Computed values

crystal, symmetry, case, theory, remark, result, experiment
HfTa2Si6, C222, +2.4% biaxial strain in the (010) plane, DFT-PBE, -, a-axis lattice constant 4.985 Å; cell length b 8.309 Å; c 6.838 Å; calculated density 8.312 g/cc; nearest-neighbor distance averaged over all atoms 2.635 Å; d_min(Si–first shell) 2.593 Å, -
orthorhombic In3NAs2, #44, -, DFT-PBEsol, -, a-axis lattice constant 4.020 Å; cell length b 12.22 Å; c 5.650 Å; calculated density 6.080 g/cc; nearest-neighbor distance averaged over all atoms 2.325 Å; d_min(As–first shell) 2.598 Å, -
cubic Ba2ZrTiO6, #225, at 20 GPa, DFT-PBE, -, a-axis lattice constant 7.966 Å; calculated density 6.697 g/cc; nearest-neighbor distance averaged over all atoms 2.121 Å; d_min(Zr–first shell) 2.050 Å; longest Zr–X distance (X = first-shell neighbor) 2.050 Å; relative volume change -9.695 %, -
hexagonal Li6CSe, #187, at 3 GPa, DFT-PBEsol, doubtful, a-axis lattice constant 3.959 Å; c 7.139 Å; nearest-neighbor distance averaged over all atoms 2.136 Å; longest Li–X distance (X = first-shell neighbor) 2.507 Å, -
tetragonal BaCaHf2O6, #123, -, DFT-PBE, -, a-axis lattice constant 5.886 Å; c 4.157 Å; calculated density 7.269 g/cc; nearest-neighbor distance averaged over all atoms 2.250 Å; d_min(O–first shell) 2.078 Å; longest O–X distance (X = first-shell neighbor) 2.081 Å, -
AgIn, R-3m, -, DFT-r2SCAN, -, a-axis lattice constant 3.210 Å; c 13.94 Å; calculated density 8.916 g/cc; nearest-neighbor distance averaged over all atoms 2.972 Å, -
wurtzite lithium chloride, -, -, DFT-PBE, -, a-axis lattice constant 3.922 Å; c 6.278 Å; calculated density 1.683 g/cc; nearest-neighbor distance averaged over all atoms 2.385 Å; d_min(Cl–first shell) 2.385 Å; longest Cl–X distance (X = first-shell neighbor) 2.391 Å, "LiCl (Fm-3m): density 2.07 g/cm³ (theoretical density); LiCl (P63mc): a = 3.852, c = 6.118 Å (film, 223 K, powder X-ray diffraction)"
orthorhombic TaWO5, #38, (100) plane strained biaxially by +4.5%, DFT-PBEsol, -, a-axis lattice constant 3.788 Å; cell length b 3.991 Å; c 13.51 Å; calculated density 7.232 g/cc; nearest-neighbor distance averaged over all atoms 1.929 Å; d_min(O–first shell) 1.843 Å, -
rhombohedral Co2Sn3O8, #166, -, PBE+U, -, a-axis lattice constant 6.035 Å; c 16.43 Å, -
chalcopyrite silver indium diselenide, -, at 1.5 GPa, DFT-PBEsol, -, a-axis lattice constant 6.011 Å; c 11.75 Å; calculated density 5.953 g/cc; nearest-neighbor distance averaged over all atoms 2.582 Å, "AgInSe2 (chalcopyrite, I-42d) at ambient pressure: a = 6.09 Å (300 K), density 5.81 g/cm³ (X-ray)"
orthorhombic ordered Mg0.25Zn0.75O, #38, uniaxially strained by +0.75% along [001], DFT-PBE, -, a-axis lattice constant 3.285 Å; cell length b 7.917 Å; c 7.963 Å; calculated density 4.561 g/cc; nearest-neighbor distance averaged over all atoms 1.972 Å; d_min(O–first shell) 1.965 Å, -
In2GaAlSb4, Pmm2, -, DFT-PBE, -, a-axis lattice constant 4.546 Å; cell length b 9.089 Å; c 6.434 Å; calculated density 5.081 g/cc; nearest-neighbor distance averaged over all atoms 2.753 Å, -
BC2N, Pmm2, -, DFT-PBE, -, a-axis lattice constant 2.538 Å; cell length b 2.566 Å; c 3.645 Å; calculated density 3.416 g/cc; nearest-neighbor distance averaged over all atoms 1.552 Å; d_min(C–first shell) 1.528 Å, -
rhombohedral zinc germanium nitride, #160, (0001) plane strained biaxially by +1.6%, DFT-PBEsol, -, a-axis lattice constant 3.234 Å; c 15.63 Å; calculated density 5.842 g/cc; nearest-neighbor distance averaged over all atoms 1.885 Å; d_min(N–first shell) 1.786 Å; longest N–X distance (X = first-shell neighbor) 2.083 Å, -
orthorhombic Ti2W5, #69, uniaxially strained by -1% along [100], DFT-PBEsol, -, a-axis lattice constant 3.115 Å; cell length b 4.496 Å; c 31.22 Å; calculated density 15.42 g/cc; nearest-neighbor distance averaged over all atoms 2.712 Å; d_min(Ti–first shell) 2.726 Å, -
tetragonal BaTiV2O8, #119, at 6 GPa, DFT (LDA), -, a-axis lattice constant 7.078 Å; c 5.984 Å; calculated density 4.598 g/cc; nearest-neighbor distance averaged over all atoms 1.799 Å; d_min(Ti–first shell) 2.096 Å; longest Ti–X distance (X = first-shell neighbor) 2.148 Å, -